GW (G₀W₀@PBE) gives PbFCl-type BaFCl (+2.4% biaxial strain in the (001) plane) a calculated minimum direct band gap of 8.161 eV.

HSE06@PBE predicts that HfSi4C5 (P3m1) has a calculated minimum direct band gap of 1.997 eV.

HSE06@PBE gives ZnGeO₂ (Cmc2₁) a calculated minimum direct band gap of 3.026 eV.

HSE06@PBE predicts that Sn₂ZrS₆ (P3̄m1) has a calculated minimum direct band gap of 2.448 eV.

HSE06@PBE predicts that a freestanding sheet of PbSe (lead monoselenide) (+4.8% biaxial strain in its plane) has a calculated minimum direct band gap of 1.879 eV.

PBEsol predicts that Na4Zn4AsP3 (P-43m) has a calculated minimum direct band gap of 0.218 eV.

PBE predicts that KSbF6 (P42/mcm) has a calculated minimum direct band gap of 4.246 eV.

AM05 predicts that InGa₄As₅ (Imm2) (remark: doubtful: the gap is so narrow that the bands may be crossed or inverted) has a calculated minimum direct band gap of 0.100 eV. In experiments on Ga0.8In0.2As (alloy, F-43m), the band gap is 1.13 eV (film, 300 K, direct, epitaxial single crystal on (100) GaAs, n = 1e17 to 1e18 cm-3, electroreflectance).

HSE06@PBE predicts that Ca2MgZn3O6 (R3) (-1% biaxial strain in the (0001) plane) has a calculated minimum direct band gap of 3.376 eV.

LDA (VWN) gives Ca₂ZrSnO₆ (P4/mmm) a calculated minimum direct band gap of 2.857 eV.

B3PW91 gives SiGe₇ (P4̄3m) (-1.5% biaxial strain in the (001) plane) (remark: doubtful: the step to a band edge, which was taken from another method's bands, may not hold here) a calculated minimum direct band gap of 1.157 eV.

PBE predicts that RbCuO (I4/mmm) (started as I4/mmm) has a calculated minimum direct band gap of 1.188 eV.

PBE0 gives Sn₃SeTe₂ (P3̄m1) (at 4 GPa) (remark: doubtful: the step to a band edge, which was taken from another method's bands, may not hold here) a calculated minimum direct band gap of 0.413 eV.

HSE06 gives CsCl-type CsBr (Pm-3m) (on the lattice of CsCl) a calculated minimum direct band gap of 5.961 eV. When unstrained CsBr (Pm-3m) is measured, the band gap is 7.3 eV.

PBE0@PBE predicts that GeSi₂ (I4̄m2) has a calculated minimum direct band gap of 1.736 eV.

TASK gives MgLaLuO₄ (I4mm) (at 3 GPa) a calculated minimum direct band gap of 4.367 eV.

r2SCAN gives Zn₄SSe₂Te (P3m1) (+2.4% biaxial strain in the (0001) plane) a calculated minimum direct band gap of 0.926 eV.

PBE0@PBE predicts that Sn₂S₃Se (P3m1) (at 1 GPa) has a calculated minimum direct band gap of 2.410 eV.

HSE06@PBE gives Al₆PAs₃Sb₂ (P3m1) a calculated minimum direct band gap of 1.006 eV.

rev-vdW-DF2 predicts that AlBN₂ (P3m1) has a calculated minimum direct band gap of 4.928 eV.

rSCAN predicts that a freestanding sheet of ZnH₂O₂ has a calculated minimum direct band gap of 2.874 eV.

HSE06@PBE gives RbYOSe (Pmm2) a calculated minimum direct band gap of 1.663 eV.

HSE06 predicts that HfSSe (P21/m) (-0.8% uniaxial strain along [001]) has a calculated minimum direct band gap of 1.426 eV.

HSEsol gives cubic SrTiO3 (Pm-3m) a calculated minimum direct band gap of 3.576 eV. When it is measured, the smallest direct gap is 3.85 eV (spectroscopic ellipsometry at room temperature).

GW (G₀W₀@PBE) gives KLiAu₂S₂ (Amm2) a calculated minimum direct band gap of 3.118 eV.

HSE06 gives In₃BN₄ (Cm) a calculated minimum direct band gap of 1.046 eV.

HSE06@PBE gives Cs₄GaNbBr₁₂ (R3̄m) (+0.5% uniaxial strain along [1-100]) a calculated minimum direct band gap of 1.832 eV.

HSE06 predicts that Ga₂Al₃P₂As₃ (Imm2) has a calculated minimum direct band gap of 2.129 eV.

r2SCAN gives KSrCO₃F (P6̄m2) (-0.75% uniaxial strain along [0001]) a calculated minimum direct band gap of 4.746 eV. Experiment gives unstrained KSrCO3F (P-6m2) an optical gap of 6.36 eV (single crystal, UV transmission cut-off wavelength).

r2SCAN predicts that Sr2HfZrO6 (Fm-3m) has a calculated minimum direct band gap of 4.101 eV.

HSE06@PBE predicts that a freestanding sheet of SnO (tin(II) oxide) (+3% uniaxial strain along a shortest lattice vector, other dimensions held) has a calculated minimum direct band gap of 4.018 eV.

LAK predicts that In₂Ga₂SeTe₃ (Fmm2) (+4.5% uniaxial strain along [010]) has a calculated minimum direct band gap of 0.446 eV.